Within hybrid DFT (HSE06), LiTl2U2S6 [C2/m] is found to have a computed smallest direct band-gap energy Eg,dir of 0.65 eV.

tetragonal BaAg2PbF8 [I-4] was studied in hybrid DFT (HSE06), where its computed smallest direct band-gap energy Eg,dir equals 1.99 eV, its computed band-gap energy (incl. SOC) equals 1.95 eV and its computed spin-orbit-corrected direct band-gap energy equals 1.95 eV.

Experimentally, In0.25Ga0.75N (alloy, wurtzite, P63mc) has a band gap of 2.71 eV (film, spectroscopic ellipsometry). Within hybrid DFT (HSE06), InGa3N4 [P3m1] is found to have a computed smallest direct band-gap energy Eg,dir of 1.86 eV and a computed band-gap energy (incl. SOC) of 1.86 eV.

RbLaSnS4 [P21/m] was studied in r²SCAN+rVV10, where its computed smallest direct band-gap energy Eg,dir equals 2.68 eV and its computed band-gap energy (incl. SOC) equals 2.49 eV.

cubic KAg3ZrS4 [P-43m] was studied in hybrid DFT (HSE06), where its computed smallest direct band-gap energy Eg,dir equals 3.10 eV and its computed band-gap energy (incl. SOC) equals 2.38 eV.

tetragonal EuHCl [P4/nmm] was studied in hybrid DFT (HSE06), where its computed smallest direct band-gap energy Eg,dir equals 2.34 eV.

Within hybrid DFT (HSE06), rhombohedral Cs2Cu3SnF12 [R-3m] is found to have a computed smallest direct band-gap energy Eg,dir of 4.68 eV and a computed band-gap energy (incl. SOC) of 4.66 eV.

AcGaIrO6 [P312] was studied in hybrid DFT (HSE06), where its computed smallest direct band-gap energy Eg,dir equals 1.83 eV.

monoclinic LiAc2SbO6 [C2/m] was studied in hybrid DFT (HSE06), where its computed smallest direct band-gap energy Eg,dir equals 5.97 eV, its computed band-gap energy (incl. SOC) equals 5.64 eV and its computed spin-orbit-corrected direct band-gap energy equals 5.88 eV.

Pd2SnO6 [C2/m] was studied in hybrid DFT (HSE06), where its computed smallest direct band-gap energy Eg,dir equals 3.21 eV, its computed band-gap energy (incl. SOC) equals 2.86 eV and its computed spin-orbit-corrected direct band-gap energy equals 3.21 eV.

Within hybrid DFT (HSE06), CeNiUO6 [P-31c] is found to have a computed smallest direct band-gap energy Eg,dir of 3.02 eV and a computed band-gap energy (incl. SOC) of 2.81 eV.

Within r²SCAN+U, Ba7CoV6O21Cl4 [Cmcm] is found to have a computed smallest direct band-gap energy Eg,dir of 3.07 eV.

Ac2MnIrO8 [P-1] was studied in r²SCAN+U, where its computed smallest direct band-gap energy Eg,dir equals 0.15 eV.

monoclinic Tl2BiP2S7 [C2/c] was studied in hybrid DFT (HSE06), where its computed smallest direct band-gap energy Eg,dir equals 2.89 eV, its computed band-gap energy (incl. SOC) equals 2.21 eV and its computed spin-orbit-corrected direct band-gap energy equals 2.35 eV.

Within hybrid DFT (HSE06), hexagonal FrVCl3 [P6_3/mmc] is found to have a computed smallest direct band-gap energy Eg,dir of 4.44 eV and a computed band-gap energy (incl. SOC) of 4.37 eV.

Within r²SCAN+rVV10, monoclinic Cs3Pr2ErTe6 [C2/m] (remark: 4f levels left out) is found to have a computed smallest direct band-gap energy Eg,dir of 2.02 eV, a computed band-gap energy (incl. SOC) of 1.23 eV and a computed spin-orbit-corrected direct band-gap energy of 1.90 eV.

K2NaCrO4 [I-4] was studied in r²SCAN+U, where its computed smallest direct band-gap energy Eg,dir equals 0.84 eV.

K3Ca3IO8 [R-3m] was studied in DFT (r2SCAN), where its computed smallest direct band-gap energy Eg,dir equals 1.24 eV and its computed band-gap energy (incl. SOC) equals 1.24 eV.

rhombohedral RbK2BiCl6 [R3] was studied in r²SCAN+rVV10, where its computed smallest direct band-gap energy Eg,dir equals 4.65 eV and its computed band-gap energy (incl. SOC) equals 3.47 eV.

Within hybrid DFT (HSE06), Cs2VI2Br4 [I4/mmm] is found to have a computed smallest direct band-gap energy Eg,dir of 1.24 eV.

When WO3 (P21/c) is measured, the smallest direct gap is 3.5 eV (direct optical gap, photoelectrochemical) and the band gap is 2.6 eV. tetragonal WO3 [P4/nmm] was studied in hybrid DFT (HSE06), where its computed smallest direct band-gap energy Eg,dir equals 1.74 eV, its computed band-gap energy (incl. SOC) equals 1.70 eV and its computed spin-orbit-corrected direct band-gap energy equals 1.70 eV.

Within hybrid DFT (HSE06), orthorhombic PuTaN3 [Pnma] is found to have a computed smallest direct band-gap energy Eg,dir of 1.44 eV.

Within hybrid DFT (HSE06), trigonal FrAgGeF6 [P312] is found to have a computed smallest direct band-gap energy Eg,dir of 4.97 eV, a computed band-gap energy (incl. SOC) of 4.84 eV and a computed spin-orbit-corrected direct band-gap energy of 4.84 eV.

Within r²SCAN+rVV10, monoclinic C2H5N9O [P2_1/c] is found to have a computed smallest direct band-gap energy Eg,dir of 4.19 eV.